Computed values

| Crystal | Symmetry | Case | Method | Remark | Result | experiment |
|---|---|---|---|---|---|---|
| RbPbI2Br | P4/mmm | at 1.5 GPa | GGA-PBEsol | doubtful | relative enthalpy ΔH vs. the Pmmm polymorph 22.57 meV atom⁻¹ | - |
| Ti₄C₃Si MAX phase | - | - | PET-MAD-S 1.6 (machine-learned potential) | - | shear modulus (VRH average) 134.9 GPa; Young's modulus E in the Hill approximation 327.4 GPa; c11 353.4 GPa; c12 105.5 GPa; c13 112.8 GPa; c33 345.6 GPa | - |
| YCuSe₂ | P2₁/c, #14 | - | PET-OMat-S+D3(BJ) (machine-learned potential) | - | average volume per atom 20.2 Å³ per atom | - |
| alpha-quartz silica | P3₂21, #154 | - | MACE-MPA-0+D3(BJ) (machine-learned potential) | - | average volume per atom 12.6 Å³ per atom | volume = 12.58 Å³/atom (diffraction) |
| Ag5NiSn2 | Pm | -0.5% biaxial strain in the (100) plane | SevenNet-0 (machine-learned potential) | - | average volume per atom 18.3 Å³ per atom | - |
| Ti₂ZrTa₂Si₅ | R3m, #160 | - | PET-OMAD-S (machine-learned potential) | without LO-TO splitting | highest phonon wavenumber at q = 0 (without LO–TO splitting) 401 cm^-1 | - |
| lead(II) oxide | - | two-dimensional structure | rev-vdW-DF2 | - | CBM depth below vacuum 2.11 eV | - |
| HfTiS₄ | P2₁/m, #11 | - | r²SCAN | - | average volume per atom 18.9 Å³ per atom | - |
| VPtS₄ | P2/m, #10 | at 6 GPa | SCAN | - | magnetic moment per atom 0.20 μ_B/atom | - |
| PbMgSeTe | R3m, #160 | - | GGA-PBEsol | - | conduction-band effective mass 0.22 m_0 | - |
| In2GaTe4 | P3m1 | - | PBE+D3(BJ) | - | ρ 5.813 g cm⁻³; average nearest-neighbor distance ⟨d_NN⟩ 2.781 Å; lattice parameter a 4.321 Å; c lattice constant 14.31 Å; Te-site bond distance averaged over the first neighbor shell 2.838 Å | - |
| kesterite copper magnesium tin sulfide | - | +2% biaxial strain in the (001) plane | GGA-PBE | - | theoretical E_g^dir 0.189 eV | Cu2MgSnS4 (I-4): band gap = 1.55 eV (film, optical absorption) |
| cubic lithium bismuthide | Fm-3m, #225 | +1.2% biaxial strain in the (001) plane | PBE+D3(BJ) | - | average volume per atom 17.5 Å³ per atom | - |
| In₃Ga₃S₂Se₄ | Cm, #8 | -3% uniaxial strain along [100], other dimensions held | HSE06@PBE | - | theoretical E_g^dir 1.279 eV | - |
| TiW₂ | Cmmm, #65 | +1.5% biaxial strain in the (001) plane, other dimensions held | GGA-PBE | - | average nearest-neighbor distance ⟨d_NN⟩ 2.740 Å; d_min(Ti–first shell) 2.738 Å; largest Ti–ligand distance in the first coordination shell 3.228 Å | - |
| Hf₂TiNbN₄ | Imma, #74 | Imma order with 46% unlike pairs | r²SCAN | - | ρ 10.57 g cm⁻³; average nearest-neighbor distance ⟨d_NN⟩ 2.203 Å; lattice parameter a 6.251 Å; unit-cell parameter b 6.280 Å; c lattice constant 8.864 Å | - |
| ZrSi₃O₈ | Cmmm, #65 | - | MACE-MPA-0 (machine-learned potential) | - | average volume per atom 9.2 Å³ per atom | - |
| Sr₂RuFeO₆ | Fm-3m, #225 | - | MACE-MPA-0 (machine-learned potential) | - | average volume per atom 12.5 Å³ per atom | - |
| GeHf₂O₆ | C222, #21 | +1% biaxial strain in the (100) plane | GGA-PBE | - | lattice parameter a 5.990 Å; unit-cell parameter b 10.29 Å; c lattice constant 6.636 Å; ρ 4.267 g cm⁻³; average nearest-neighbor distance ⟨d_NN⟩ 1.854 Å; d_min(Ge–first shell) 1.772 Å | - |
| Al₃P₂As | P3m1, #156 | - | PBE+D3(BJ) | - | theoretical E_g^dir 2.449 eV | - |
| Cu₃In₃Sb₂ | Pmm2, #25 | - | GGA-PBEsol | - | theoretical band gap 0.00 eV | - |
| Si4C3Ge | P-4m2 | - | PET-OMat-S (machine-learned potential) | - | c44 89.85 GPa; Poisson's ratio ν_H in the Hill approximation 0.274; empirically predicted hardness H_V 12.21 GPa; longitudinal sound speed in the polycrystalline material 8.442 km/s; polycrystalline transverse sound velocity 4.708 km/s; elastic Debye temperature θ_D 671.2 K | - |
| In₆Se₅S | - | two-dimensional structure, +1% uniaxial strain along a shortest lattice vector | r²SCAN | - | lattice parameter a 4.052 Å; unit-cell parameter b 20.76 Å; average nearest-neighbor distance ⟨d_NN⟩ 2.621 Å; vertical height h between the lowest and highest atoms 5.357 Å; d_min(In–first shell) 2.537 Å; largest In–ligand distance in the first coordination shell 2.799 Å | - |
| InGaAlN₃ | P3m1, #156 | - | SevenNet-0 (machine-learned potential) | - | frequency of the lowest Γ-point optical mode (negative values denote imaginary frequencies) 93.42 cm^-1 | - |